GGA-PBE predicts that CdZnSeTe [P3m1] has a formation energy of -0.49 eV per atom. GGA-PBEsol predicts that IrAgGa6 [P-6m2] (at 6 GPa) has a volume of 16.2 Å³ per atom. PET-OMat-S (machine-learned potential) predicts that Ga2Al3P3As2 [R3m, rhombohedral] has a volume of 21.9 Å³ per atom. LDA predicts that Ga4TeSeS2 [P3m1, trigonal] has a volume of 23.4 Å³ per atom. SevenNet-0 (machine-learned potential) gives ZrSi3C4 [P3m1, trigonal] a shear modulus (Hill average) of 63.34 GPa, a Young's modulus (Hill average) of 171.8 GPa, an elastic constant C11 of 332.2 GPa, an elastic constant C12 of 130.1 GPa, an elastic constant C13 of 128.5 GPa and an elastic constant C33 of 354.9 GPa. HSE06@PBE predicts that ordered Ga0.75Al0.25As [P3m1, trigonal] has a calculated band gap of 1.46 eV. In experiments on Ga0.75Al0.25As (alloy, F-43m), the band gap is 1.81 eV (film, 300 K, direct, reflectivity). PBE+D3 gives In2Ga2P3Bi [Cm, monoclinic] (remark: doubtful) a density of states within about 0.2 eV of the Fermi level of 0.078 states/eV per atom. r²SCAN predicts that MnFeP2 [Cc] has a net magnetic moment of 0.50 μB per atom. revTPSS gives C15b Laves phase MgCu4Sn (external pressure of 16 GPa) a calculated band gap of 0.00 eV. r²SCAN predicts that a sheet of CaH2O2 has an electron affinity of 0.76 eV. PBEsol+D3 gives rock-salt InP [Fm-3m] a volume of 19.8 Å³ per atom. When InP (F-43m) is measured, the volume is 25.27 Å³/atom (diffraction). GGA-PBEsol predicts that BaSrTi2O6 (BST 50/50) [Amm2, orthorhombic] has a volume of 12.2 Å³ per atom. GGA-PBEsol predicts that HfCoVSi2 [I-4m2, tetragonal] (in the unit cell of HfCoNiSi2) has a mean distance to the nearest neighbour of 2.350 Å and a mean distance from the V site to its 4 nearest neighbours of 2.261 Å. PET-MAD-S 1.6+D3(BJ) (machine-learned potential) gives Hf3SnO8 [Amm2, orthorhombic] a volume of 11.1 Å³ per atom. GGA-PBE predicts that tetragonal calcium titanium trioxide has a density of 3.933 g/cm³, a mean distance to the nearest neighbour of 2.059 Å, a lattice constant a of 5.413 Å, a lattice constant c of 7.834 Å and a mean distance from the Ca site to its 12 nearest neighbours of 2.740 Å. Experimentally, CaTiO3 (I4/mcm) has a = 5.498, c = 7.783 Å (tetragonal, high-temperature phase, between 1498 and 1634 K). Experimentally, CaTiO3 (orthorhombic, Pnma) has a density of 4.1 g/cm³. GGA-PBEsol gives O3-NaScO2 (+3% equibiaxial strain in (0001)) a strain normal to the (0001) plane of -1.383 %.